Calculated properties

Q: What does DFT-r2SCAN give for tetragonal CdSn2Se3 [I4/mmm]?
A: The density of states within about 0.2 eV of the Fermi energy is 0.060 states/eV per atom.

Q: What does rVV10 give for orthorhombic RbAsH6 [Pmmm] (at 2.5 GPa)?
A: The density of states within about 0.2 eV of the Fermi energy is 0.088 states/eV per atom.

Q: What does OFR2 give for rhombohedral Sc4CoCu2Ga [R-3m]?
A: The density of states within about 0.2 eV of the Fermi energy is 0.622 states/eV per atom.

Task: estimate the LDA (VWN) result for monoclinic Au3Cu7 [C2/m] (+2.4% uniaxial strain along [100]).
Answer: density of states within about 0.2 eV of the Fermi energy 0.288 states/eV per atom

Task: estimate the BEEF-vdW result for orthorhombic V6CrRu [Cmmm] (at 20 GPa).
Answer: density of states within about 0.2 eV of the Fermi energy 0.950 states/eV per atom

Q: What does DFT-r2SCAN give for tetragonal Sc3ZrPd2 [P4/mmm]?
A: The density of states within about 0.2 eV of the Fermi energy is 0.878 states/eV per atom.

Task: estimate the DFT-PBEsol result for Ru3Co2Ga5 [R-3m] (on the lattice of Ru3Co2Al5).
Answer: density of states within about 0.2 eV of the Fermi energy 0.621 states/eV per atom

Task: estimate the DFT-PBEsol result for BeHg3STe3 [R3m].
Answer: density of states within about 0.2 eV of the Fermi energy 0.057 states/eV per atom

Task: estimate the DFT-PBEsol result for Hf [Im-3m].
Answer: density of states within about 0.2 eV of the Fermi energy 1.784 states/eV per atom and average Fermi velocity 4.172 10⁵ m/s

Q: What does MS-PBEl give for tetragonal Ir3Cu5 [P4mm]?
A: The density of states within about 0.2 eV of the Fermi energy is 0.958 states/eV per atom.

Task: estimate the WC result for orthorhombic Pb3ZnSe2Te2 [Pmm2] (on the lattice of Hg3ZnSe2Te2).
Answer: density of states within about 0.2 eV of the Fermi energy 0.439 states/eV per atom

Q: What does DFT-PBEsol give for tetragonal FeTi2Si2 [P4/mbm] (+1% biaxial strain in the (100) plane)?
A: The density of states within about 0.2 eV of the Fermi energy is 0.633 states/eV per atom, the degree of spin polarisation around E_F is -14.27 %, the maximum local spin moment is 0.874 μB, the E(ε) − E(0) is 2.152 meV/atom and the average of the two in-plane principal stresses (tension taken as positive) is 2.803 GPa.

Task: estimate the DFT-r2SCAN result for trigonal Ga4NP2As [P3m1] (on the lattice of Al4NP2As).
Answer: density of states within about 0.2 eV of the Fermi energy 0.045 states/eV per atom

Task: estimate the BLYP result for C15 ZrZn2 [Fd-3m].
Answer: density of states within about 0.2 eV of the Fermi energy 1.255 states/eV per atom

Q: What does r2SCAN+rVV10 give for trigonal MoNb2Se3Te3 [P3m1]?
A: The density of states within about 0.2 eV of the Fermi energy is 0.599 states/eV per atom.

Q: What does DFT-HSE06 give for orthorhombic Ag5Al4 [Immm] (+2.4% biaxial strain in the (010) plane)?
A: The density of states within about 0.2 eV of the Fermi energy is 0.293 states/eV per atom.

Task: estimate the DFT-PBEsol result for tetragonal HfZrC2 [P4/mmm].
Answer: density of states within about 0.2 eV of the Fermi energy 0.141 states/eV per atom

Q: What does r2SCAN+D3(BJ) give for ScSi2 [Cmcm] (+1.5% shear strain between [010] and [100])?
A: The density of states within about 0.2 eV of the Fermi energy is 0.346 states/eV per atom, the E(ε) − E(0) is 1.023 meV/atom and the τ is 1.308 GPa.

Q: What does r2SCAN+D3(BJ) give for trigonal Cu2AsCl [P3m1] (at 1.5 GPa)?
A: The density of states within about 0.2 eV of the Fermi energy is 0.373 states/eV per atom and the average Fermi velocity is 4.991 10⁵ m/s.

Task: estimate the DFT-PBEsol result for Nb3Os [P4/mmm].
Answer: density of states within about 0.2 eV of the Fermi energy 0.488 states/eV per atom and average Fermi velocity 6.153 10⁵ m/s

Q: What does LAK give for tetragonal CoCuAl2 [I4/mmm] (+2% uniaxial strain along [110], other dimensions held)?
A: The density of states within about 0.2 eV of the Fermi energy is 0.483 states/eV per atom.

Task: estimate the DFT-r2SCAN result for tetragonal MgPt5Al2 [I4/mmm].
Answer: density of states within about 0.2 eV of the Fermi energy 0.295 states/eV per atom

Task: estimate the HSE12s result for ScAuSn [P-62m].
Answer: density of states within about 0.2 eV of the Fermi energy 0.325 states/eV per atom

Task: estimate the r2SCAN-L result for tetragonal germanium ditelluride [I4/mcm].
Answer: density of states within about 0.2 eV of the Fermi energy 0.207 states/eV per atom

Task: estimate the BEEF-vdW result for hexagonal Hf3PdCoCuAl3 [P-6].
Answer: density of states within about 0.2 eV of the Fermi energy 0.407 states/eV per atom

Q: What does rev-vdW-DF2 give for monoclinic W2SeTe3 [Pm] (+1.5% biaxial strain in the (001) plane)?
A: The density of states within about 0.2 eV of the Fermi energy is 0.244 states/eV per atom, the E(ε) − E(0) is 5.493 meV/atom and the average of the two in-plane principal stresses (tension taken as positive) is 2.274 GPa.

Task: estimate the DFT-PBEsol result for hexagonal EuCu2Al3 [P6/mmm] (remark: doubtful).
Answer: density of states within about 0.2 eV of the Fermi energy 1.095 states/eV per atom

Task: estimate the SCAN result for orthorhombic bismuth nickel oxide [Imma].
Answer: density of states within about 0.2 eV of the Fermi energy 0.182 states/eV per atom, degree of spin polarisation around E_F 90.62 % and maximum local spin moment 1.063 μB
As measured, BiNiO3 (P-1) has an ordered moment of 1.76 μB (for Ni, 5 K, neutron powder diffraction).

Task: estimate the DFT-r2SCAN result for hexagonal Ru9Ni [P-6m2] (-1.2% biaxial strain in the (0001) plane).
Answer: density of states within about 0.2 eV of the Fermi energy 0.855 states/eV per atom, E(ε) − E(0) 8.703 meV/atom and average of the two in-plane principal stresses (tension taken as positive) -8.745 GPa

Task: estimate the r2SCAN+D3(BJ) result for CdGa2SiO6 [P-6m2].
Answer: density of states within about 0.2 eV of the Fermi energy 0.059 states/eV per atom

Q: What does BLYP give for trigonal Hf3CoNi2Si3 [P3m1] (remark: doubtful: the average over energy may be far from the value at the Fermi level itself, and can even change the other way)?
A: The density of states within about 0.2 eV of the Fermi energy is 0.549 states/eV per atom.

Q: What does GAM give for hexagonal Ti4InSnC2 [P-6m2]?
A: The density of states within about 0.2 eV of the Fermi energy is 0.376 states/eV per atom.